Calculated properties

- GeBi2Se2Te2, freestanding sheet, in-plane uniaxial ε = -2%, ⊥ shortest lattice translation: PBE calculated bandgap 0.00 eV
- YZr3 in Pm-3m: MACE-MPA-0 (machine-learned potential) formation energy per atom 0.12 eV atom⁻¹
- ZrGeCl6 in P-31m: PET-OMat-S (machine-learned potential) (remark: doubtful: it includes the strain energy of another functional's geometry) formation energy per atom -1.59 eV atom⁻¹
- Sb2S3, sheet: MS2 VBM depth below vacuum 5.89 eV
- Hg2SSe in P3m1: PBE (remark: doubtful: it includes the strain energy of another functional's geometry) formation energy per atom -0.20 eV atom⁻¹
- HfPtSe4 in P2/m, (100) biaxial strain, ε = -3.6%: PET-MAD-S 1.6+D3(BJ) (machine-learned potential) average volume per atom 22.3 Å³ per atom
- In3P2As in P3m1: PBEsol average volume per atom 26.8 Å³ per atom
- YGa2AlAs4 in Pm: PBE (remark: doubtful: the gap is so narrow that the bands may be inverted) m_e* 0.05 mₑ
- ordered Ta0.25Nb0.75Se2 in C2/m, P = 5 GPa: SevenNet-l3i5 (machine-learned potential) average volume per atom 21.3 Å³ per atom
- NbW6 in C2/m, (001) biaxial strain, ε = +3%: WC electronic density of states near the Fermi level (within about 0.2 eV) 0.387 states/eV per atom
- ordered W0.25Mo0.75N in P-6m2: revPBE (remark: doubtful: it includes the strain energy of another functional's geometry) formation energy per atom -0.40 eV atom⁻¹
- ordered GaSe0.75S0.25 in P3m1: PBE+D3(BJ) bulk modulus K 32 GPa
- ordered Si0.5Ge0.5 in P63/mmc: SevenNet-l3i5 (machine-learned potential) average volume per atom 18.0 Å³ per atom
- AuTeI in P21/c, (010) biaxial strain, ε = -1.5%: PBE+D3(BJ) E_strained − E_unstrained 1.324 meV atom⁻¹, mean in-plane normal stress in the tension-positive convention -0.440 GPa
- C5SnN8 in I-4: PET-OMat-S (machine-learned potential) average volume per atom 9.0 Å³ per atom
- TiWN2 in P-6m2: MS2 electronic density of states near the Fermi level (within about 0.2 eV) 0.175 states/eV per atom, Fermi velocity averaged over the Fermi surface 2.601 10⁵ m/s
- Sc2InN3 in I4/mmm, uniaxial strain ε = -0.75% along [001]: PBE lowest zone-center optical phonon frequency (negative if imaginary) 130.3 1/cm
- ordered W0.75Mo0.25Te2 in P-6m2, uniaxial strain ε = +2.4% along [11-20]: r²SCAN+rVV10 calculated bandgap 0.83 eV
- NiO in P42/mmc, -2% uniaxial strain along [100]: rigid-ion Morse (force field) (remark: without LO-TO splitting) top zone-centre optical mode 790 1/cm [experiment: unstrained NiO (R-3m): highest zone-centre phonon = 398.6 cm⁻¹ (295 K, infrared reflectivity)]
- Y3GaO6 in Cmc21, uniaxial strain ε = -0.5% along [001]: PBEsol (remark: doubtful) m_h* (harmonic average over directions) 1.769 mₑ
- PdNiSi2 in Pmn21, uniaxial strain ε = -3% along [010]: SevenNet-0 (machine-learned potential) (remark: doubtful: it relaxed to a cell whose proportions differ from the given one's by over 8%) E_strained − E_unstrained 3.501 meV atom⁻¹, applied uniaxial stress (σ > 0 for tension) -2.681 GPa
- ordered Hg0.5Zn0.5S in P3m1, (0001) biaxial strain, ε = -3.6%: PBEsol (remark: without LO-TO splitting) top zone-centre optical mode 341 1/cm
- Hf2ZrS6 in P-3m1: PET-OMAD-S+D3(BJ) (machine-learned potential) average volume per atom 20.3 Å³ per atom
- MnCoFe6 in Pmm2, P = 16 GPa: PBEsol largest Mn–ligand distance in the first coordination shell 2.413 Å, dilatation ΔV/V -4.429 %
- AuCu3Sn4 in C2, biaxially strained by +1% in the (001) plane, cell otherwise fixed: r2SCAN nearest-neighbor distance averaged over all atoms 2.623 Å, minimum first-shell coordination distance d_min of Au 2.643 Å, largest Au–ligand distance in the first coordination shell 2.835 Å
- Al3PAs2 in Imm2: HSE06@PBE calculated bandgap 2.10 eV
- MgHf2O5 in Cmcm, at 5 GPa: PBEsol average volume per atom 12.7 Å³ per atom
- monoclinic InGaO3 in C2/m, biaxially strained by +4.5% in the (010) plane, cell otherwise fixed: PBEsol m_e* 0.18 mₑ
- NbWS2Se2 in P-6m2, (0001) biaxial strain, ε = +2%: optB88-vdW electronic density of states near the Fermi level (within about 0.2 eV) 0.546 states/eV per atom, E_strained − E_unstrained 11.57 meV atom⁻¹, mean in-plane normal stress in the tension-positive convention 4.245 GPa
- BaPbNb2O6 in P4/mmm: PBEsol formation energy per atom -2.56 eV atom⁻¹
- 4H-CdTe in P63mc: PBE0 calculated bandgap 2.28 eV [experiment: CdTe (F-43m): band gap = 1.59 eV (single crystal, 0 K, band-edge photoluminescence)]
- rock-salt MgTe, initially in the B1 phase: r²SCAN+D3(BJ)-ATM average volume per atom 25.9 Å³ per atom [experiment: MgTe (P63mc): volume = 33.00 Å³/atom (diffraction)]